Gd2O3 (P-4m2) by HSEsol → calculated band gap 2.59 eV; vs experiment: Gd2O3 (bixbyite, Ia-3): band gap = 5.3 eV
sodium bismuth disulfide (R-3m), -1.5% biaxial strain in the (0001) plane, other dimensions held by PBE+D3(BJ) → calculated minimum direct band gap 1.597 eV; vs experiment: NaBiS2 (alloy, Fm-3m): band gap = 1.4 eV (nanostructure, optical absorption)
NiAl2F9 (Cmcm) by PBE+U → largest local spin magnetic moment μ_spin 2.350 μB
Sr2ZrRuO6 (I4/m), on the lattice of Sr2HfZrO6 by r²SCAN → near-Fermi-level density of states (DOS, window half-width ≈ 0.2 eV) 0.275 states/eV per atom, spin polarization P close to the Fermi level -100 %, largest local spin magnetic moment μ_spin 1.471 μB
ordered Sn0.5Ge0.5O2 (Cmmm), -2% biaxial strain in the (001) plane by LDA → strain-induced change in total energy 9.712 meV/atom, average in-plane normal stress (+ tensile, − compressive) -7.769 GPa
ZrTi2CrC4 (C2/m) by LDA → calculated band gap 0.00 eV
Ba2TiSnO6 (P4/mmm) by MACE-MPA-0 (machine-learned potential) → Hill-averaged shear modulus G_H 89.69 GPa, Hill Young's modulus E_H 223.1 GPa, elastic stiffness constant C11 254.5 GPa, elastic stiffness constant C12 87.31 GPa, elastic stiffness constant C13 89.51 GPa, elastic stiffness constant C33 264.4 GPa
W3Ru3P2 (Pm) by GGA-PBE (remark: doubtful: it includes the strain energy of another functional's geometry) → E_form -0.06 eV/atom
ordered Mg0.5Cd0.5Sn0.5Ge0.5O3 (R3), +1.5% biaxial strain in the (0001) plane by GGA-PBEsol → atomic volume 11.2 A^3/atom
Ge4ScBi3Te10 (Pm) by r2SCAN+rVV10 (remark: doubtful) → calculated band gap 0.51 eV
W6ZnSiSe6 (P-6), +1.5% uniaxial strain along [0001] by GFN1-xTB (tight binding) → atomic volume 20.0 A^3/atom
Sr2TiMoO6 (P4/mmm) by CHGNet 0.3.0 (machine-learned potential) → lowest q = 0 optical phonon frequency ν_opt (minus sign if imaginary) -102.4 cm^-1